Simulation summary

## rhombohedral C2CrTi in R-3m, (11-20) facet, 8.8 Å thin film
RPBE results
remark: doubtful
theoretical energy gap: 0.0 eV

## monoclinic Bi3SbTe6 in Cm, free-standing 2D crystal, 2 layers thick
PBEsol+D3(BJ) results
theoretical energy gap: 0.6 eV

## tetragonal CrN4Ti3 in P4/mmm
HSE06 results
theoretical energy gap: 0.0 eV

## orthorhombic InN3ScY in Imm2, (010) facet, 9.5 Å thin film
rVV10 results
theoretical energy gap: 1.3 eV

## thortveitite-type indium digermanate, (110) facet, 15.9 Å thin film
HSE06@PBE results
theoretical energy gap: 3.1 eV
lab value: bulk In2Ge2O7 (C2/m): band gap 4.43 eV

## orthorhombic ordered ZrSn0.5Ge0.5O4 in Immm
LDA results
theoretical energy gap: 1.8 eV

## cubic GaSe8Ta4 in F-43m, (001) facet, 10.3 Å thin film
r²SCAN+rVV10 results
theoretical energy gap: 0.0 eV
lab value: bulk GaSe8Ta4 (cubic lacunar spinel (high-temperature phase), F-43m): band gap 0.15 eV (single crystal, four-probe dc resistivity)

## Hf4S5Se7Zr2, free-standing 2D crystal
PBEsol results
theoretical energy gap: 0.6 eV

## hexagonal BrCl2Na3 in P-6m2, (11-20) facet, 4.0 Å thin film
PBE results
theoretical energy gap: 4.8 eV

## K2SeBr6 in I4/mmm
HSEsol results
theoretical energy gap: 2.5 eV

## rhombohedral BaFNSr in R3m, (11-20) facet, 3.8 Å thin film
HSE06@PBE results
theoretical energy gap: 1.3 eV

## orthorhombic bismuth antimonate in Cmmm
PBEsol results
theoretical energy gap: 0.8 eV

## orthorhombic N3Sc2Y in Cmcm, (001) facet, 4.7 Å thin film
B3LYP results
theoretical energy gap: 2.1 eV

## Ru3NiPt2Al6 in Cmmm, (010) surface, 6.4 Å film
PBEsol results
theoretical energy gap: 0.0 eV

## rhombohedral ordered CdSn0.5Ge0.5O3 in R3
HSE06@PBE results
theoretical energy gap: 2.5 eV

## orthorhombic Al2GaP3 in Imm2, (010) facet, 11.6 Å thin film
HSE06@PBE results
theoretical energy gap: 2.0 eV

## ordered Sc2Se0.5TeS1.5, free-standing 2D crystal
HSEsol results
theoretical energy gap: 0.0 eV

## orthorhombic ordered Ge0.5Si0.5O2 in Cmmm, (010) facet, 12.3 Å thin film
HSE06@PBE results
theoretical energy gap: 4.2 eV

## β-Ga2O3 in C2/m
HSEsol results
theoretical energy gap: 4.0 eV
lab value: band gap 4.9 eV (monoclinic)

## rhombohedral ordered InSe0.5S0.5 in R3m, free-standing 2D crystal, 1-layer slab
PBE0@PBE results
theoretical energy gap: 3.1 eV

## tetragonal bismuth oxyselenide in I4/mmm, (101) facet, 7.4 Å thin film
HSE06@PBE results
theoretical energy gap: 2.5 eV

## α-ThSi2-type lanthanum disilicide
PBE results
theoretical energy gap: 0.0 eV
lab value: band gap 0 eV (a metal, no gap)

## trigonal ordered Sc0.5In0.25Al0.25N in P3m1, (11-20) facet, 8.7 Å thin film
HSEsol results
theoretical energy gap: 2.4 eV

## trigonal ordered In0.5Al0.5P0.5As0.5 in P3m1, (11-20) facet, 10.3 Å thin film
HSE06@PBE results
theoretical energy gap: 1.7 eV

## tetragonal Al3As2P in I-4m2, (100) facet, 7.9 Å thin film
PBE+D3 results
theoretical energy gap: 1.1 eV

## cubic CIn3N3Zr in Pm-3m
LDA results
theoretical energy gap: 0.0 eV

## orthorhombic As2In3P in Imm2, (010) facet, 12.7 Å thin film
HSE06 results
theoretical energy gap: 1.6 eV
lab value: bulk As2In3P (alloy, F-43m): band gap 0.7 eV (0 K, transmission edge and photoluminescence)

## tetragonal lead ferrotantalate in P4/mmm
PBEsol results
remark: not the ground state
theoretical energy gap: 0.0 eV

## Cd2SiO4 in Pbam, (010) surface, 9.7 Å film
HSE06+D4 results
theoretical energy gap: 2.0 eV

## trigonal trimagnesium diphosphide in P-3m1
HSE06 results
theoretical energy gap: 1.8 eV
lab value: Mg3P2 (Ia-3): band gap 1.6 eV (approximate value)

## B2 CoFe, (110) facet, 12.1 Å thin film
PBEsol results
theoretical energy gap: 0.0 eV
lab value: bulk CoFe (phase not stated): band gap 0 eV (metallic, no gap)

## ferroelectric lithium metaniobate, (11-20) facet, 5.2 Å thin film
HSE06@PBE results
theoretical energy gap: 5.2 eV
lab value: bulk LiNbO3 (R3c): band gap 4.0 eV (approximate)